Computed values

At the DFT-r2SCAN level, BaGa12O19 (P63mc) shows a B/G of 2.14, a P-wave velocity V$_P$ of 6.92 km/s, a shear wave velocity of 3.71 km/s, an average sound velocity of 4.15 km/s, a Debye temperature T$_D$ of 564 K and a minimum lattice thermal conductivity of 1.7 W/mK.
At the r2SCAN+rVV10 level, orthorhombic C$_3$H$_7$N$_2$NaO$_5$ (P2$_1$2$_1$2$_1$) shows a volume of 8.8 A^3/atom. When it is measured, the volume is 9.22 Å³/atom (100 K, diffraction).
At the DFT-r2SCAN level, monoclinic C$_3$N$_4$Zr$_8$ (C2/m) shows a single-crystal elastic constant C11 of 457 GPa, a single-crystal elastic constant C12 of 113 GPa, a single-crystal elastic constant C13 of 114 GPa, a single-crystal elastic constant C22 of 448 GPa, a single-crystal elastic constant C23 of 115 GPa and a single-crystal elastic constant C33 of 450 GPa.
According to DFT-r2SCAN, orthorhombic Ge$_4$LaY$_2$ (Immm) has a single-crystal elastic constant C11 of 142 GPa, a single-crystal elastic constant C12 of 70.0 GPa, a single-crystal elastic constant C13 of 26.2 GPa, a single-crystal elastic constant C22 of 136 GPa, a single-crystal elastic constant C23 of 36.1 GPa and a single-crystal elastic constant C33 of 144 GPa.
According to DFT-r2SCAN, Sr3CuAu (C2/m) has an interband ε$_2$ at 0.5 eV of 71, an interband ε$_2$ at 0.75 eV of 44, an interband ε$_2$ at 1 eV of 29, an interband ε$_2$ at 1.25 eV of 20, an interband ε$_2$ at 1.5 eV of 15 and an interband ε$_2$ at 2 eV of 7.6.
According to DFT-r2SCAN, BiTiSe2 (P2/c) has a N(E$_F$) of 0.50 per eV per atom.
According to r2SCAN shifted to the HSE06 gap, monoclinic H$_4$Rb$_2$Si (P2$_1$/m) has an energy at which direct absorption first reaches 1 per micrometre of 3.83 eV, a theoretical onset energy in excess of the band gap E$_g$ of 0.09 eV, an energy at which direct absorption first reaches 10 per micrometre of 3.96 eV, an α at 589 nm (direct transitions only) of 0.00 per μm and a theoretical maximum power conversion efficiency of a 0.5 μm thick solar cell from direct absorption of 0.2 %.
According to DFT-r2SCAN, orthorhombic Ga$_2$MgSr (Pnma) has an EFG tensor eigenvalue V$_{zz}$ for Sr of 2.53 ×10²¹ V/m², a Sr-site field-gradient asymmetry parameter of 0.63, an absolute value of eQV_zz/h at the strontium nucleus of 18.6 MHz, a highest-frequency Sr NQR line of 3.00 MHz, an EFG tensor eigenvalue V$_{zz}$ for Mg of 1.20 ×10²¹ V/m² and a Mg-site field-gradient asymmetry parameter of 0.92.
According to DFT-HSE06, Li5Mn2Fe3O10 (P-1) has a largest sphere-integrated Fe moment magnitude of 4.02 μB, a largest sphere-integrated Mn moment magnitude of 3.22 μB and a largest sphere-integrated O moment magnitude of 0.23 μB.
At the DFT-r2SCAN level, orthorhombic CaN$_6$Zr$_4$ (Cmcm) shows an electron effective mass along a of 0.45 m_e, an electron effective mass m$_e$* along the b direction of 1.2 m_e and an electron m* (∥ c) of 2.4 m_e.
At the DFT-r2SCAN level, tin-119 Mössbauer spectra of monoclinic Ba$_2$GaSn$_3$ (Cm) shows an average isomer shift relative to CaSnO$_3$ or SnO$_2$ of 2.09 mm/s.
At the DFT-r2SCAN level, LaAgIn3 (I4mm) shows a maximum ρλ over the transport axes of 73.5 ×10⁻¹⁶ Ω m².